Simulation summary

Compound, Space group, Case, Functional, Remark, Result, measured
Ca1 P2 Zn2 (11-20), P-3m1, 4.0 Å film, DFT-HSE06, -, valence band maximum below the vacuum level 4.94 eV, "Ca1 P2 Zn2 (P-3m1): ionisation energy 5 eV (powder, photoelectron yield spectroscopy)"
As1 Br3 Cl2 Mg4, P31m, "Se-for-Br substitution (Se_Br), 1 in 9", HSE06@PBE, -, computed gap between the highest occupied and lowest unoccupied levels 1.464 eV; net spin magnetic moment per cell 1 μB; largest atomic spin magnetic moment 0.214 μB, -
Cu4 La1 Ni1, Cmmm, -, PET-OMat-S (machine-learned potential), -, "polycrystalline shear modulus in the Voigt-Reuss-Hill approximation 37.15 GPa; VRH-averaged elastic modulus E 99.61 GPa; highest Γ-point phonon frequency of the simulation cell 255.6 cm-1; ΔE_mix vs. P6/mmm LaNi5 and P6/mmm LaCu5 -12.76 meV per atom; ν (Hill average) 0.341; speed of sound (longitudinal, polycrystalline) 4.358 km/s", -
Sn3S2Se4, C2/m, -, r2SCAN+D3(BJ), doubtful, electron band mass 0.38 m_e, -
Ag3Sb, Pmm2, "Zn substituting for Ag (site 3 of 3), 1 in 24", DFT (LDA), -, density of states within about 0.4 eV of the Fermi energy 0.266 states/eV per atom, -
ordered Mg0.5Zn0.5Se (11-20), P3m1, 6.2 Å film, DFT-r2SCAN, -, valence band maximum below the vacuum level 6.21 eV, -
In3GaSe3S, P3m1, "neutral Se-on-S antisite, 32-atom cell", PBE0@PBE, -, computed maximum gap around the Fermi energy 1.853 eV; computed gap between the highest occupied and lowest unoccupied levels 1.853 eV, -
P1 Ru2 (010), Pnma, 5.8 Å film, DFT-PBE, -, density of states within about 0.2 eV of the Fermi energy 1.129 states/eV per atom, -
TiO2(B), -, "(100) surface plane, 17.6 Å film", WC, -, electron affinity (EA) 4.75 eV, "TiO2 (rutile, P42/mnm): electron affinity 4 eV (single crystal, derived from Au barrier height, assuming effective mass 9 m0, Au Schottky barrier)"
NaLaZr2O6, Imm2, "Br substituting for O (site 2 of 3), 1 in 18", DFT-PBE, -, computed maximum gap around the Fermi energy 3.498 eV; computed gap between the highest occupied and lowest unoccupied levels 0.000 eV, -
Ti3NbN4, R-3m, -, DFT (LDA), -, density of states within about 0.4 eV of the Fermi energy 0.398 states/eV per atom, -
Ca1 Ga2 P2 (11-20), P6_3/mmc, 7.7 Å film, DFT-PBE, doubtful: the gap is so narrow that the bands may be crossed or inverted, computed direct band gap 0.522 eV, -
In1 N1 (110), F-43m, 5.3 Å film, DFT-PBE, -, electron affinity (EA) 4.51 eV, In1 N1 (P63mc): electron affinity 5.8 eV
Rb2SbCl6, -, "(111) film, about 12 Å thick, with K for the outermost Rb", WC, -, density of states within about 0.2 eV of the Fermi energy 0.372 states/eV per atom, -
IrO2, P42/mnm, -, DFT-PBEsol, -, density of states within about 0.4 eV of the Fermi energy 0.463 states/eV per atom, -
Ag1 Bi1 Cl2 O1, Cmcm, "two-dimensional structure, 2 layers", r2SCAN+rVV10, "doubtful: the cells may differ in a second way, such as a distortion that only some of them made, so their differences needn't come from the stated change", electron affinity (EA) 3.79 eV, -